DFT results

When SnSiO$_{4}$ in P2$_{1}$ is calculated with PBEsol, the E$_{f}$ is -2.04 eV/atom.

When Sb in P63/mmc is calculated with LDA, the Debye temperature (elastic) is 186.8 K. Experimentally, Sb (rhombohedral, R-3m) has a Debye temperature of 200 K (298 K, calorimetric).

We ran PBEsol+D3 on a 2D form of BiInSe$_{3}$ (+1.5% biaxial strain in its plane) (remark: doubtful) and found that its E$_{vac}$ − E$_{CBM}$ is 4.78 eV.

We ran LDA on PtNiGe$_{2}$ in P2$_{1}$/m and found that its DOS within ~0.2 eV of E$_{F}$ is 0.353 states/eV per atom.

When BaAl$_{2}$Si$_{2}$ in Pnma (-1.5% biaxial strain in the (001) plane) is calculated with PBE, the longest Si bond length in the first coordination shell is 2.569 Å.

We ran PBE+D3(BJ) on Mg$_{3}$ZnO$_{4}$ in Pm$\bar{3}$m (+1.2% shear strain between [001] and [110]) and found that its ΔE vs. the undeformed cell is 0.497 meV atom⁻¹ and its shear stress is 1.417 GPa.

When Sn2CSiO8 in C2 (+1% biaxial strain in the (100) plane) is calculated with mBJ (remark: doubtful), the harmonic mean of the directional hole effective masses is 8.751 mₑ.

When HfMoO$_{5}$ in I4mm is calculated with PBEsol, the calculated density is 4.432 g/cm³, the ⟨d$_{NN}$⟩ is 1.855 Å, the a-axis length is 5.255 Å, the c-axis lattice parameter is 9.619 Å and the average distance from the Hf site to its 5 nearest neighbors is 2.000 Å.

When KNbH3 in Pm-3m is calculated with PET-OMat-S (machine-learned potential), the volume is 13.4 Å³/atom.

When Ba2LaTi3O8 in P4/mmm is calculated with PW91 (remark: without LO-TO splitting), the ω$_{max}$(Γ) is 534 1/cm.

When NaLaZr$_{2}$O$_{6}$ in Imm2 (+3.6% biaxial strain in the (001) plane, other dimensions held) is calculated with PBEsol, the softest optical mode frequency at q = 0 (negative if unstable) is -58.27 1/cm.

We ran PBE on Pb$_{2}$SnSe$_{3}$ in P$\bar{3}$m1 (at 3 GPa) and found that its volumetric strain is -5.497 %.

When cubic diamond (carbon) is calculated with PET-OMat-S (machine-learned potential) (remark: doubtful: it includes the strain energy of another functional's geometry), the total-energy difference E − E_P63/mmc is 94.76 meV atom⁻¹.

We ran PBEsol on rock-salt SnSb in Fm-3m and found that its volume is 28.2 Å³/atom. In the lab, it shows a volume of 28.79 Å³/atom (diffraction).

When austenite (iron) is calculated with PBE (remark: not the ground state), the volume is 10.5 Å³/atom. Experiment gives it a volume of 11.58 Å³/atom (diffraction).

When K2Bi2Ni2O7 in P-3m1 is calculated with PBE+U, the E$_{f}$ is -1.36 eV/atom.

We ran WC on MnVAsSb in P3m1 and found that its computed energy gap is 0.00 eV.

We ran PBEsol on KAsGeO in R3m and found that its volume is 32.2 Å³/atom.

When a 2D form of WMoSe$_{4}$ (-1% biaxial strain in its plane) is calculated with SCAN, the harmonic mean of the directional hole effective masses is 0.515 mₑ.

We ran r2SCAN on WMo$_{2}$Si$_{6}$ in C222 (+2% biaxial strain in the (010) plane) and found that its longest Si bond length in the first coordination shell is 2.713 Å and its strain perpendicular to the (010) plane is -0.852 %.

We ran PBEsol on FeNiP$_{2}$Br$_{2}$ in Pm (at 3 GPa) and found that its a-axis length is 5.162 Å, its b-axis length is 3.355 Å, its c-axis lattice parameter is 5.582 Å, its calculated density is 5.782 g/cm³, its ⟨d$_{NN}$⟩ is 2.243 Å and its min. Ni–1NN distance is 2.176 Å.

When AlTa$_{5}$C$_{6}$ in P$\bar{3}$m1 is calculated with PET-OMat-S (machine-learned potential), the E$_{f}$ is -0.48 eV/atom.

We ran PBEsol on CsSi in I41/acd (+2.25% biaxial strain in the (100) plane) and found that its c-axis lattice parameter is 18.62 Å, its calculated density is 3.654 g/cm³, its ⟨d$_{NN}$⟩ is 3.055 Å, its min. Si–1NN distance is 2.428 Å, its longest Si bond length in the first coordination shell is 2.440 Å and its strain perpendicular to the (100) plane is -1.893 %.

We ran PET-OMat-S (machine-learned potential) on diamond-cubic germanium and found that its G$_{H}$ is 41.93 GPa, its VRH-averaged elastic modulus E is 100.5 GPa, its single-crystal elastic constant C11 is 95.93 GPa, its single-crystal elastic constant C12 is 35.32 GPa, its single-crystal elastic constant C44 is 52.11 GPa and its ν$_{VRH}$ is 0.198. Measurements on it find a shear modulus of 55.7 GPa (isotropic average), a Young's modulus of 129 GPa, a C11 of 129 GPa (cubic, single crystal, 298 K), a C12 of 48.3 GPa (single crystal, 298 K, adiabatic), a C44 of 67 GPa (cubic, single crystal, 298 K, adiabatic) and a Poisson's ratio of 0.28.

We ran PET-OMat-S (machine-learned potential) on LaFeO3 in Pnma (+2.25% biaxial strain in the (010) plane) and found that its volume is 12.9 Å³/atom. As measured, unstrained LaFeO3 (Pnma) has a volume of 12.14 Å³/atom (275 K, diffraction).

When cubic BaTiO3 in Pm-3m (+2.4% biaxial strain in the (111) plane, other dimensions held) is calculated with GW (G₀W₀@PBEsol), the computed energy gap is 2.83 eV. Measurements on unstrained BaTiO3 (Pm-3m) find a band gap of 3.41 eV (thermal gap from high-temperature equilibrium conductivity (above 600 C), conductivity minimum vs PO2).

When rock salt lanthanum nitride in Fm$\bar{3}$m (+3% biaxial strain in the (001) plane, other dimensions held) is calculated with r2SCAN, the ΔE vs. the undeformed cell is 28.36 meV atom⁻¹ and the average in-plane stress (tensile positive) is 7.652 GPa.

When orthorhombic germanium selenide is calculated with rSCAN, the harmonic mean of the directional hole effective masses is 0.315 mₑ.

We ran PBE on NaBiZr$_{2}$O$_{6}$ in P4mm and found that its volume is 14.7 Å³/atom.

When hexagonal Ni$_{2}$In is calculated with PBEsol (remark: doubtful), the DOS within ~0.2 eV of E$_{F}$ is 0.621 states/eV per atom.

We ran PBE on lithium indium telluride in P3m1 (+2.25% biaxial strain in the (0001) plane) and found that its softest optical mode frequency at q = 0 (negative if unstable) is 32.68 1/cm.

When beta-molybdenum monoboride is calculated with LAK, the DOS within ~0.2 eV of E$_{F}$ is 0.413 states/eV per atom and the average Fermi velocity is 6.190 10⁵ m/s.